DFT results

Measurements on Si3N4 (amorphous) find an electron mass of 0.5 m_e (film, approximate value). willemite-II silicon nitride (+2.25% [001]/[110] shear strain) was studied in GFN1-xTB (tight binding) (remark: doubtful), where its mean electron effective mass equals 0.77 electron masses.
Experiment gives HGaO2 (Pnma) a volume of 8.21 Å³/atom (303 K, diffraction). Within DFT-PBEsol, HGaO2 in P213 is found to have a volume of 7.5 Å³ per atom.
Al₆NiPt₂Ru₃ in Cmmm, #65 was studied in DFT (LDA) (remark: doubtful: it includes the strain energy of another functional's geometry), where its formation energy equals -0.82 eV per atom.
Within PET-OMat-S+D3(BJ) (machine-learned potential), Ga4Se3S in P3m1 is found to have an elastic constant C44 of 8.72 GPa.